[GW (G0W0 from PBE)] cubic SrTiO3 (Pm-3m), under biaxial strain of -3.6% in the (110) plane: theoretical band gap = 3.17 eV; vs experiment: unstrained SrTiO3 (cubic perovskite, Pm-3m): band gap 3.2 eV
[GLLB-SC] ordered In0.5Ga0.5S0.5Se0.5, 2D form, biaxial strain ε∥ = -0.5%: theoretical band gap = 3.01 eV
[GGA-PBE] Y2O2Te (I4/mmm), +1% biaxial strain in the (001) plane: theoretical band gap = 1.06 eV
[HSE06@PBE] rhombohedral ordered SnGe0.5Si0.5O3 (R3): theoretical band gap = 2.72 eV
[GGA-PBE] MgZnO2 (R-3m), +2.25% biaxial strain in the (0001) plane: theoretical band gap = 1.95 eV; vs experiment: MgZnO2 (alloy, P63mc): band gap 4.5 eV (film)
[GGA-PBE] orthorhombic Ni2GaAs (nickel gallium arsenide) (Pmn21): theoretical band gap = 0.00 eV
[GGA-PBE] tetragonal Cr5B3 (chromium boride) (I4/mcm), ε = -3.6% along [001], all other strain components zero: theoretical band gap = 0.00 eV; vs experiment: unstrained Cr5B3 (I4/mcm): band gap 0 eV (metallic, no gap)
[GW (G0W0 from PBE)] 1T-SnSe2 (P-3m1), +3% uniaxial deformation along [1-100]: theoretical band gap = 0.49 eV; vs experiment: unstrained SnSe2 (P-3m1): band gap 1.23 eV (piezoreflectance and absorption)
[HSE06@PBE] rhombohedral ordered Mg0.5Cd0.5SnO3 (R3): theoretical band gap = 3.11 eV
[rSCAN] cubic LiTlCl3 (lithium thallium chloride) (Fm-3m): theoretical band gap = 1.08 eV
[revTPSS] TiNbRu2 (P4/mmm), +2% biaxial strain in the (001) plane, other dimensions held: theoretical band gap = 0.00 eV
[r²SCAN] Pb3ZrTi2O9 (Pm), -0.8% biaxial strain in the (010) plane: theoretical band gap = 2.53 eV